First-principles data

Ag3Te6BrCl2 (P1) by DFT-PBEsol => a-axis length 6.293 angstrom, cell parameter along the b axis 6.676 angstrom, lattice parameter c 8.776 angstrom, crystal density 6.069 g/cc, average nearest-neighbor distance ⟨d_NN⟩ 2.749 angstrom, distance from chlorine to the closest atom in its first coordination shell 2.825 angstrom
Ba2InAsP (P21/m), at 0.5 GPa by DFT (r2SCAN) => a-axis length 7.990 angstrom, cell parameter along the b axis 4.413 angstrom, lattice parameter c 9.899 angstrom, crystal density 5.013 g/cc, average nearest-neighbor distance ⟨d_NN⟩ 2.819 angstrom, avg. NN distance at the As site (2 neighbors) 2.802 angstrom
Cu2La2O5 (Pbam), under biaxial strain of +0.8% in the (100) plane by DFT (r2SCAN) => a-axis length 5.391 angstrom, cell parameter along the b axis 10.59 angstrom, lattice parameter c 3.926 angstrom, crystal density 7.187 g/cc, average nearest-neighbor distance ⟨d_NN⟩ 2.034 angstrom, distance from copper to the closest atom in its first coordination shell 1.893 angstrom [measured: Cu2La2O5 (Pbam): a = 5.535, b = 10.449, c = 3.873 Å (10 K, diffraction, on the paper's own axes)]
CoHf2Si2 (C2/m), under biaxial strain of -1.5% in the (001) plane by DFT (r2SCAN) => a-axis length 9.601 angstrom, cell parameter along the b axis 3.786 angstrom, lattice parameter c 9.346 angstrom, crystal density 10.46 g/cc, average nearest-neighbor distance ⟨d_NN⟩ 2.428 angstrom, distance from hafnium to the closest atom in its first coordination shell 2.638 angstrom
Pd2Co3Fe3 (P4mm) by DFT-PBEsol => a-axis length 2.775 angstrom, lattice parameter c 12.39 angstrom, crystal density 9.703 g/cc, average nearest-neighbor distance ⟨d_NN⟩ 2.449 angstrom, distance from iron to the closest atom in its first coordination shell 2.366 angstrom, largest Fe–ligand distance in the first coordination shell 2.850 angstrom
InMnNb2 (P4/mmm), under biaxial strain of -0.5% in the (001) plane by DFT (r2SCAN) => a-axis length 2.940 angstrom, lattice parameter c 7.813 angstrom, crystal density 8.742 g/cc, average nearest-neighbor distance ⟨d_NN⟩ 2.688 angstrom, distance from indium to the closest atom in its first coordination shell 2.940 angstrom, largest In–ligand distance in the first coordination shell 3.128 angstrom
Zn3Pt (I4/mmm) by DFT (r2SCAN) => a-axis length 3.740 angstrom, lattice parameter c 7.970 angstrom, crystal density 11.65 g/cc, average nearest-neighbor distance ⟨d_NN⟩ 2.645 angstrom
Ni2Zr3HfGe2Si2 (Cm), under biaxial strain of -3% in the (010) plane by DFT (r2SCAN) => a-axis length 9.535 angstrom, cell parameter along the b axis 4.010 angstrom, lattice parameter c 9.309 angstrom, crystal density 8.151 g/cc, average nearest-neighbor distance ⟨d_NN⟩ 2.465 angstrom, distance from hafnium to the closest atom in its first coordination shell 2.702 angstrom
Pd12WMg3 (P4/mmm), 12 GPa by DFT (r2SCAN) => a-axis length 3.836 angstrom, lattice parameter c 15.46 angstrom, crystal density 11.20 g/cc, average nearest-neighbor distance ⟨d_NN⟩ 2.694 angstrom, distance from tungsten to the closest atom in its first coordination shell 2.681 angstrom, largest W–ligand distance in the first coordination shell 2.713 angstrom
Ti2Cr2CN3 (Cmm2), +1% uniaxial strain along [001] by DFT (r2SCAN) => a-axis length 4.212 angstrom, cell parameter along the b axis 4.214 angstrom, lattice parameter c 8.462 angstrom, crystal density 5.611 g/cc, average nearest-neighbor distance ⟨d_NN⟩ 2.062 angstrom, distance from chromium to the closest atom in its first coordination shell 2.021 angstrom
Pd2Si (P63/mmc), at 5 GPa by DFT (r2SCAN) => a-axis length 4.149 angstrom, lattice parameter c 5.545 angstrom, crystal density 9.680 g/cc, average nearest-neighbor distance ⟨d_NN⟩ 2.519 angstrom, distance from palladium to the closest atom in its first coordination shell 2.395 angstrom, largest Pd–ligand distance in the first coordination shell 2.772 angstrom [measured: Pd2Si (hexagonal, large cell, P-62m) at ambient pressure: density 9.46 g/cm³]
Bi5Ir2O12 (C2/m) by DFT (r2SCAN) => a-axis length 12.69 angstrom, cell parameter along the b axis 6.160 angstrom, lattice parameter c 7.364 angstrom, crystal density 9.767 g/cc, average nearest-neighbor distance ⟨d_NN⟩ 2.172 angstrom, lattice angle β of the conventional cell 106.7 deg